Cd2SnO4 (Pbam), (010) surface, 5.0 Å film | LDA | valence band maximum below the vacuum level 6.0 eV
Ta₂Si (ditantalum silicide), thin (101)-oriented layer, around 10 angstroms thick, outermost silicon swapped out for lead | PBEsol | mean nearest-neighbour (NN) spacing 2.600 Å | out-of-plane distance between the outermost atoms 9.587 Å | distance from a substituted site to the nearest host atom in the film 2.849 Å
LiNbO3-type lithium tantalate, (112̄0) face, film thickness 10.3 Å | HSE06@PBE | theoretical bandgap energy 5.3 eV [observed: bulk LiTaO3 (R3c): band gap = 4.7 eV]
layered hexagonal AlN (P63/mmc), neutral N vacancy, 32-atom cell | PBE | theoretical E_gap (HOMO-LUMO) 0.000 eV
Hf₂N₂O (I4/mmm, No. 139), neutral point defect Vac_Hf, 25-atom host supercell, chemical potentials taken from the elemental phases | PBEsol | formation energy E_f 14.0 eV
TiW (Cmmm) | PBEsol | length of lattice vector a 3.137 Å | length of lattice vector b 4.504 Å | lattice parameter c 4.426 Å | calculated density 12.30 g/cm³ | mean nearest-neighbour (NN) spacing 2.713 Å | minimum nearest-neighbour distance 2.713 Å
Mo₂W (I4/mmm, No. 139) | PBEsol | density of electronic states g(E) within roughly 0.4 eV on either side of the Fermi level 0.591 states/eV per atom
BiCs₆Sb (P4/mmm, No. 123) | HSE06+D3(BJ) | theoretical bandgap energy 0.9 eV
MoO₆W (P4mm, No. 99) | PBE | theoretical E_gap (HOMO-LUMO) 0.187 eV | theoretical largest spacing between adjacent energy levels near the Fermi level 0.212 eV
r-boron nitride (R3m, No. 160), nanosheet, layer count 1 | HSE06@PBE | theoretical bandgap energy 5.6 eV [observed: BN (R3m): optical gap = 6.15 eV (film, 1 layer, 4 K, deep-UV reflectance contrast)]
Bi₂FeO₆Ru (R3, No. 146) | PET-OMat-S (machine-learned potential) | G_Hill 33.17 GPa | E_Hill 89.95 GPa | highest Γ-point phonon frequency of the simulation cell 606.4 cm^-1 | polycrystalline Poisson's ratio ν (Hill average) 0.356 | longitudinal acoustic velocity (polycrystalline average) 4.198 km s⁻¹ | transverse acoustic velocity vT in polycrystalline form 1.985 km s⁻¹
Li2ClBr (P4/mmm), (110) surface, 21.4 Å film | MACE-MPA-0 (machine-learned potential) | surface energy σ 0.1 J m⁻²
Al₂CuRu (Cmme, No. 67) | MACE-MPA-0 (machine-learned potential) | compression modulus 162 GPa
Al₅As₅GaP (Pm, No. 6) | r2SCAN+D3(BJ) (remark: doubtful: it includes the strain energy of another functional's geometry) | ΔEf -0.6 eV per atom
cinnabar cadmium telluride (P3₁21, No. 152), (101̄0) face, film thickness 9.1 Å | r²SCAN | CBM depth below vacuum 4.3 eV [observed: CdTe (zinc blende, F-43m): electron affinity = 4.28 eV (300 K)]
O₄SiSn (C222₁, No. 20) | SevenNet-l3i5 (machine-learned potential) | atomic volume 17 Å3/atom
Hf₃SSe₇Zr (Cm, No. 8), nanosheet, layer count 1 | PBE+D3(BJ) | valence band maximum below the vacuum level 5.5 eV
MoTe₄W (Cm, No. 8), nanosheet, layer count 1 | PBE (remark: doubtful: it includes the strain energy of another functional's geometry) | ΔEf -0.1 eV per atom
Al₆NbTi (C2/m, No. 12), point defect Ga_Al (next to 8 Al, 1 Nb and 3 Ti), 1 out of 18 | PBE (remark: doubtful: it includes the strain energy of another functional's geometry) | substitution energy E_sub 0.1 eV
Ga₃PtY (I4̄m2, No. 119) | PBEsol | theoretical bandgap energy 0.0 eV
BaClSb (Cc, No. 9), (010) face, film thickness 5.3 Å | HSE06 (remark: doubtful: the cells may differ in a second way, such as a distortion that only some of them made, so their differences needn't come from the stated change) | theoretical bandgap energy 0.5 eV
Al₂GaP₃ (C222, No. 21) | PBEsol | length of lattice vector a 5.465 Å | length of lattice vector b 16.36 Å | lattice parameter c 5.464 Å
NaSbTe₂ (R3̄m, No. 166), (112̄0) face, film thickness 10.9 Å | PBE0@PBE | valence band maximum below the vacuum level 5.1 eV
fluorite strontium fluoride, (110) face, film thickness 6.0 Å | LDA | theoretical bandgap energy 5.5 eV
GeMg₂O₆Ti (R3, No. 146) | r²SCAN | atomic volume 10 Å3/atom
cubic Laves phase HfNi₂, point defect Ir_Ni, 1 out of 16 | RPBE | density of electronic states g(E) within roughly 0.4 eV on either side of the Fermi level 0.777 states/eV per atom
CoNi₄Si₄Ti₃ (Pm, No. 6) | r²SCAN | density of electronic states g(E) within roughly 0.4 eV on either side of the Fermi level 0.683 states/eV per atom
AsPRu₂ (Pmc2₁, No. 26), (010) face, film thickness 19.5 Å | PBEsol | vacuum work function 4.1 eV
WGe₂ (tungsten digermanide) (I4/mmm, No. 139), (101) face, film thickness 9.3 Å | PBE | theoretical bandgap energy 0.0 eV
4H-silicon carbide, (101̄0) face, film thickness: 10.7 Å, termination: H | BLYP | valence band maximum below the vacuum level 4.8 eV
HgLiMgPd (F4̄3m, No. 216), (110) face, film thickness 9.2 Å | PBE | surface energy σ 0.8 J m⁻²
HfSeTe (P3m1, No. 156), point defect S_Se, 1 out of 9 | PBE+D3(BJ) | length of lattice vector a 3.785 Å | lattice parameter c 6.371 Å | doped-site bond distance d_avg, averaged over the 3 nearest neighbours 2.529 Å | relative change in mean atomic volume -0.459 %